Calculated properties

## Cd₂SSe (R3̄m)
GGA-PBEsol results
c44: 38.31 GPa
Poisson's ratio from the Hill-averaged bulk and shear moduli: 0.308
longitudinal sound velocity vl (polycrystalline): 4.291 km s⁻¹
vt (polycrystal): 2.258 km s⁻¹
ΘD (elastic): 272.7 K

## Ga3AlN4 (P-4m2)
LDA results
lowest zone-center optical phonon frequency (negative if imaginary): 152.6 1/cm

## CuFeZr₂O₆ (R3)
r2SCAN+rVV10 results
maximum local spin moment: 4.067 μB

## MgAgSb (F-43m), -1.2% biaxial strain in the (001) plane
GGA-PBEsol results
volume per atom: 22.4 Å³/atom
experiment: unstrained MgAgSb (I-4c2): volume = 22.27 Å³/atom (diffraction)

## Ba₂PbGeF₁₂ (C2/m), -3% uniaxial deformation along [010]
PW91 results
volume per atom: 15.5 Å³/atom

## RbSbP₂ (Fd3̄m)
LDA results
formation energy: 0.64 eV/atom

## double perovskite Ba₂YTaO₆ (Fm3̄m)
GGA-PBEsol results
lowest zone-center optical phonon frequency (negative if imaginary): -101.7 1/cm

## ScPd₅ (F4̄3m)
GGA-PBE results
volume per atom: 16.8 Å³/atom

## ScGdCuO₄ (Cmcm)
GGA-PBEsol results
formation energy: -2.66 eV/atom

## cubic BaSnO₃ (Pm3̄m), +2% (111) biaxial strain, out-of-plane dimension fixed
rev-vdW-DF2 results
theoretical VBM–CBM gap: 0.36 eV
experiment: unstrained BaSnO3 (perovskite, Pm-3m): band gap = 3.1 eV

## TaNO (C2/m)
GGA-PBE results
remark: doubtful: it includes the strain energy of another functional's geometry
formation energy: -1.91 eV/atom

## TiN
revPBE results
electronic density of states near the Fermi level (within about 0.2 eV): 0.433 states/eV per atom
⟨vF⟩: 6.932 10⁵ m/s